{"compound": "In5PdCa", "space_group": "P4/mmm, no. 123", "system": "point defect Mg_In (11-fold site), 1 out of 20", "method": "r2SCAN+SOC", "remark": "doubtful: it includes the strain energy of another functional's geometry", "substitution energy [eV]": -0.11}
{"compound": "MnFe4", "space_group": "I4/mmm", "system": "(001) surface, 7.0 Å film", "method": "PBEsol+SOC", "net magnetization [Bohr magnetons per atom]": 2.26}
{"compound": "Ge2Si", "space_group": "P31m", "system": "Mn substituting for Si, 1 in 12", "method": "HSE12s", "maximum local spin moment [μB]": 4.108}
{"compound": "InGa3As4", "space_group": "P3m1", "system": "neutral Ga vacancy (site 2 of 3), 32-atom cell, from the pure elements", "method": "r2SCAN meta-GGA", "remark": "doubtful", "formation energy [eV]": 3.55}
{"compound": "NiTe", "space_group": "R3m, no. 160", "system": "2D sheet, 1L", "method": "HSE06+D3(BJ)", "calculated bandgap [eV]": 0.00}
{"compound": "Mo3Ta5", "space_group": "I4mm, no. 107", "system": "vanadium on the Ta site (site 1 of 4), 1 out of 20", "method": "HSE06 hybrid DFT", "remark": "doubtful: it includes the strain energy of another functional's geometry", "substitution energy [eV]": 0.37}
{"compound": "AlCrF6", "space_group": "R-3, no. 148", "system": "(11-20) surface, 5.0 Å thick film", "method": "DFT-LDA", "IP [eV]": 7.78}
{"compound": "ZnO", "space_group": "Pnma, no. 62", "system": "(001) surface, 13.0 Å thick film", "method": "HSEsol", "IP [eV]": 6.25, "expt.": "ZnO (P63mc): ionisation energy = 7.92 eV"}
{"compound": "Sn3Ag2Ba", "space_group": "P6/mmm, no. 191", "system": "neutral point defect Vac_Ag, supercell of 36 atoms", "method": "WC", "density of electronic states g(E) within roughly 0.4 eV on either side of the Fermi level [states/eV per atom]": 0.394}
{"compound": "AlCuNiTi", "system": "(110) slab, slab thickness of about 8 Å", "method": "HSE06 hybrid DFT", "E_vac − EF [eV]": 4.35}
{"compound": "Sn2InY2", "space_group": "P4/mbm, no. 127", "method": "HISS", "calculated bandgap [eV]": 0.00}
{"compound": "YZrCo2", "space_group": "P4/mmm", "method": "DFT (PBEsol)", "net magnetization [Bohr magnetons per atom]": 0.23}
{"compound": "η-Sn4Au", "space_group": "Ccce, no. 68", "method": "DFT (PBEsol)", "V/N [Å3/atom]": 24.8, "expt.": "Sn4Au (Aea2): volume = 24.84 Å³/atom (diffraction)"}
{"compound": "ZrNi2Al5", "space_group": "C2/m", "system": "Sc substituting for Zr, 1 in 4", "method": "r2SCAN meta-GGA", "density of electronic states g(E) within roughly 0.4 eV on either side of the Fermi level [states/eV per atom]": 0.313}
{"compound": "MgCdZnSe3", "space_group": "P63mc", "method": "r2SCAN meta-GGA", "effective mass of electrons [mₑ]": 0.14}
{"compound": "orthorhombic BeSiN2", "space_group": "Pna21, no. 33", "system": "(010) surface, 11.5 Å thick film", "method": "DFT (PBEsol)", "calculated bandgap [eV]": 3.32}